{"formula": "N12Th3W4", "sg": "Im-3", "xc": "r²SCAN", "volume [Å³ per atom]": 13.0}
{"formula": "GaTiTeSe2Cl", "sg": "P-3m1", "xc": "r2SCAN+D4", "formation energy [eV per atom]": -1.03}
{"formula": "O5TeZr", "sg": "P2_1/c", "xc": "r²SCAN", "density [g/cm³]": 5.80, "energy above competing phases [meV/atom]": 41, "cohesive energy [eV/atom]": 5.29}
{"formula": "MgCu3", "sg": "R-3m", "xc": "r²SCAN", "magnetic moment [μB per atom]": 0.00}
{"formula": "Be3Ca2F12O4SSr2", "sg": "P-4m2", "xc": "r²SCAN", "magnetic moment [μB per atom]": 0.00}
{"formula": "SnTe27Zn26", "sg": "F-43m", "xc": "HSE", "calculated band gap [eV]": 0.99}
{"formula": "OSnTaTi6(001)", "sg": "Pmn2_1", "xc": "r²SCAN", "surface energy [J/m²]": 1.94}
{"formula": "Al3GaO6", "sg": "Cm", "xc": "r²SCAN", "formation energy [eV per atom]": -2.99}
{"formula": "RbTlPdI4", "sg": "P4/mmm", "xc": "HSE", "calculated least direct gap [eV]": 1.69, "calculated band gap with spin-orbit coupling [eV]": 1.48}
{"formula": "Bi2C2KNa2O13RbSi2", "sg": "P2", "xc": "HSE", "calculated band gap [eV]": 4.91}
{"formula": "BaK4O4Sr", "sg": "P-3m1", "xc": "r²SCAN", "bulk modulus [GPa]": 30}
{"formula": "C11b NbSi2", "sg": "I4/mmm", "xc": "r²SCAN", "shear modulus [GPa]": 141, "Young's modulus [GPa]": 335, "measured": "NbSi2 (P6222): shear modulus 153.2 GPa (single crystal, resonant ultrasound spectroscopy), Young's modulus 362.8 GPa"}